DFT results

Compound & Space group & Case & Functional & Remark & Theoretical band gap [eV] & experimental value \\
\hline
MgZn2O3 & I4/mmm & at 4.5 GPa & evGW@r²SCAN & doubtful: differences from other cells or methods may come from unequal k-meshes, smearings or other settings & 4.67 & MgZn2O3 (alloy, P63mc): band gap = 3.99 eV (film, optical transmission) \\
Pd$_{2}$B & P6$_{3}$/mmc & - & hybrid DFT (HSE06) & - & 0.00 & - \\
Mg$_{2}$STe & R3m & - & B3LYP & - & 2.79 & - \\
BaEuIr$_{2}$Ge$_{6}$ & Amm2 & - & optPBE-vdW & - & 0.00 & - \\
AlB$_{4}$N$_{5}$ & R3m & - & r²SCANh & - & 4.22 & - \\
Hf4ZnAlN2 & P-6m2 & - & revTPSS & - & 0.00 & - \\
ScHOSe & P2$_{1}$/m & - & BLYP & - & 1.35 & - \\
Pd$_{3}$Sn & Pmmn & - & hybrid DFT (HSE06) & - & 0.00 & - \\
MgBeGe$_{2}$P$_{4}$ & I$\bar{4}$ & - & SCAN0 & - & 2.75 & - \\
Au$_{3}$Cd & Pm$\bar{3}$m & - & hybrid DFT (HSE06) & - & 0.00 & - \\
AgSbS & Pmn2$_{1}$ & - & TASK & - & 0.00 & - \\
Cd$_{4}$Zn$_{2}$Se$_{5}$Te & P3m1 & - & HISS+SOC & - & 0.78 & - \\
NbNiIrPt & Pmmm & - & hybrid DFT (HSE06) & - & 0.00 & - \\
Cs$_{2}$ZnSi & Cmcm & - & DFT-LDA & - & 0.50 & - \\
MgTi$_{4}$AlC$_{2}$ & P$\bar{6}$m2 & - & r²SCAN+SOC & - & 0.00 & - \\
Al$_{2}$Ga$_{4}$As$_{3}$Sb$_{3}$ & P3m1 & - & DFT (r2SCAN) & doubtful: the gap is so narrow that the bands may be crossed or inverted & 0.14 & - \\
RuGa$_{2}$ & Fddd & +1% biaxial strain parallel to (100) & DFT (PBEsol) & doubtful: the gap is so narrow that the bands may be crossed or inverted & 0.04 & unstrained RuGa2 (Fddd): band gap = 0.42 eV \\
Zr$_{6}$GaSb & Pm$\bar{3}$ & - & hybrid DFT (HSE06) & - & 0.00 & - \\
NaGaAs & C2/m & sheared by +3.38% between the [001] and [010] axes & DFT (r2SCAN) & - & 0.44 & - \\
Cd2Ge2AsP3 & C2 & - & hybrid DFT (HSE06) & - & 1.34 & - \\
SiO$_{2}$ (silicon(IV) oxide) & P2$_{1}$/c & -1.5% biaxial strain parallel to (100) & r²SCAN+D4 & - & 6.31 & unstrained SiO2 (phase not stated): band gap = 9.0 eV (indirect) \\
Fe$_{2}$Co$_{3}$Ge & P$\bar{3}$m1 & -3% strain along the [0001] axis, no transverse cell relaxation & DFT (r2SCAN) & - & 0.00 & - \\
MgCu4S3Te2 & R3m & - & DFT-LDA & - & 0.00 & - \\
YAgSe$_{2}$ & C2/m & biaxially strained by +1% in the (010) plane, cell otherwise fixed & HSE12 & - & 2.99 & - \\